1. Ni8 P1 (space group I4/mmm): PET-OMat-S (machine-learned potential) atomic volume 10.6 Å³ per atom
2. Cd2 S2 Se1 Sn1 (space group P3m1): r2SCAN meta-GGA atomic volume 22.6 Å³ per atom
3. InGa3P2Sb2 (space group P-4m2): HSE06 hybrid DFT atomic volume 25.8 Å³ per atom
4. Ag1 K1 Li1 O4 V1 (space group I-4): HSE06 hybrid DFT atomic volume 14.0 Å³ per atom
5. Al1 Ga2 Ni4 Y1 (space group R-3m): r2SCAN meta-GGA atomic volume 14.2 Å³ per atom
6. ordered Ga0.5Al0.5Te0.375Se0.125S0.5 (space group P3m1): PET-OMat-S+D3(BJ) (machine-learned potential) atomic volume 24.8 Å³ per atom
7. NbS2 (space group R-3m): rev-vdW-DF2 atomic volume 19.5 Å³ per atom
8. Cu1 Ga1 S3 Zn1 (space group Cm): HSEsol atomic volume 18.7 Å³ per atom
9. Al1 H1 O5 Se1 (space group C2/c): SevenNet-0+D3(BJ) (machine-learned potential) atomic volume 10.7 Å³ per atom
10. Tl3ClBr2 (space group Immm): DFT (PBEsol) atomic volume 34.1 Å³ per atom
11. LaRhSi2 (space group P21/m): PET-OMat-S (machine-learned potential) atomic volume 19.3 Å³ per atom
12. Hf3 N4 Sc1 (space group Pm-3m): N12 atomic volume 11.1 Å³ per atom
13. Al1 Co1 Ru1 Zr1 (space group Imm2): HISS atomic volume 14.3 Å³ per atom
14. Co3 Ni3 Si6 Zr1 (space group Cmm2): DFT (PBEsol) atomic volume 11.9 Å³ per atom
15. Co1 Fe3 Ni1 Pt1 (space group Amm2): PET-OMat-S (machine-learned potential) atomic volume 12.2 Å³ per atom
16. Cd1 Cu2 Mg2 Pt1 Y3 (space group Amm2): PET-OMat-S (machine-learned potential) atomic volume 21.5 Å³ per atom
17. ordered Ta0.5Nb0.5 (space group R-3m): DFT-LDA atomic volume 18.0 Å³ per atom
18. Cd2 O1 Te1 (space group I-42d): DFT (PBEsol) atomic volume 23.3 Å³ per atom
19. C16N8H48BrCl3 (space group P1): DFT (PBEsol) (remark: doubtful: the cell isn't fully relaxed) atomic volume 8.7 Å³ per atom
20. Au1 Mg1 Y2 (space group P4/mmm): DFT (PBEsol) atomic volume 24.1 Å³ per atom
21. CaZn2Sb2 (space group Amm2): DFT (PBEsol) atomic volume 24.8 Å³ per atom [lab value: CaZn2Sb2 (P-3m1): volume = 25.50 Å³/atom (diffraction)]
22. C5 Ta3 V2 (space group I4/mmm): PET-OMAD-S (machine-learned potential) atomic volume 10.2 Å³ per atom
23. TaNbMoMn (space group P4mm): PET-OMat-S (machine-learned potential) atomic volume 15.7 Å³ per atom
24. Pb1 Si2 Sn3 (space group I-4m2): r2SCAN meta-GGA atomic volume 30.6 Å³ per atom
25. Cu6 Ni1 (space group P-1): GFN1-xTB (tight binding) atomic volume 13.7 Å³ per atom
26. Hf2Mn3Fe (space group P63/mmc): DFT (PBEsol) atomic volume 13.5 Å³ per atom
27. Be1 S3 Te1 Zn3 (space group R3m): HSE06 hybrid DFT atomic volume 20.4 Å³ per atom
28. C54 TiSi2 (space group Fddd): DFT (PBEsol) atomic volume 13.8 Å³ per atom [lab value: volume = 14.14 Å³/atom (diffraction)]
29. Mo1 Sn1 W1 (space group I4/mmm): SevenNet-l3i5 (machine-learned potential) atomic volume 19.2 Å³ per atom
30. Ge2 Ni1 Ru1 Ti2 (space group Pmn21): PET-OMat-S (machine-learned potential) atomic volume 14.8 Å³ per atom
31. Ti6V6Mn2Cu (space group Fmmm): DFT (PBEsol) atomic volume 13.7 Å³ per atom
32. SnGe6SeS4Te2 (space group Imm2): PET-OMat-S (machine-learned potential) atomic volume 24.7 Å³ per atom